Calculated properties

Calculations on scandium sulfide (Sc5S2) (C2/c, #15) with SevenNet-0 (machine-learned potential) yield a V/N of 19.5 Å³/atom.

With HSE06, we obtain for a (110) film of GdCrO4 (about 10 Å thick, with S for the outermost O) a D(E) averaged from about 0.2 eV below to about 0.2 eV above E_F of 0.171 states/eV per atom, a spin polarization near E_F of 100 % and a highest spin magnetic moment among all atomic sites of 6.946 Bohr magnetons.

With r2SCAN, we obtain for the (110) surface of InAu2Sb (P4/mmm) (11.2 Å film) (remark: doubtful) an electron work function of 4.44 eV.

Calculations on a Cd-on-In substitution (Cd_{In}) (site 2 of 2) in InTeH (P1, #1) (substituted fraction x = 1/8) with LDA yield a calculated largest spacing between adjacent energy levels near the Fermi level of 0.755 eV and a calculated E_gap (HOMO-LUMO) of 0.000 eV.

With HSE06+D3(BJ), we obtain for niobium vanadium sulfide (NbVS4) (C2/m, #12) (remark: doubtful) a calculated band gap of 0.39 eV.

With r2SCAN+D3(BJ)+SOC, we obtain for indium bismuth sulfide (InBiS) (C2/m, #12) (remark: doubtful: the gap is so narrow that the bands may be inverted) a harmonic average of the effective mass of holes over crystal directions of 0.121 m₀.

In experiments on Ba2LaRuO6 (P-1), the ordered moment is 1.96 μB (powder, for Ru, neutron diffraction). With TASK, we obtain for barium lanthanum ruthenium oxide (Ba2LaRuO6) (P-1, #2) (remark: not the ground state) a highest spin magnetic moment among all atomic sites of 2.186 Bohr magnetons.

With SevenNet-0 (machine-learned potential), we obtain for intermetallic Sc2Pt2Ga3Al (Cm, #8) (remark: without LO-TO splitting) a highest-frequency Γ mode without LO–TO splitting of 296 cm⁻¹.

With PBEsol, we obtain for the (001) face of intermetallic Ta2WMo8 (C2/m, #12) (film 6.8 angstroms in thickness) a D(E) averaged from about 0.2 eV below to about 0.2 eV above E_F of 1.081 states/eV per atom.

Calculations on the (11-20) surface of HfTiNbN3 (P3m1) (9.3 Å film) with HSE06 yield a D(E) averaged from about 0.2 eV below to about 0.2 eV above E_F of 0.314 states/eV per atom.

Calculations on the (100) face of intermetallic Ta5Pt (Cmmm, #65) (film 10.0 angstroms in thickness) with r2SCAN+SOC yield an electron work function of 3.94 eV.

With HSEsol, we obtain for the (100) surface of Y2NBi (P4/nmm) (9.0 Å film) an ionization potential (IP) of 3.46 eV.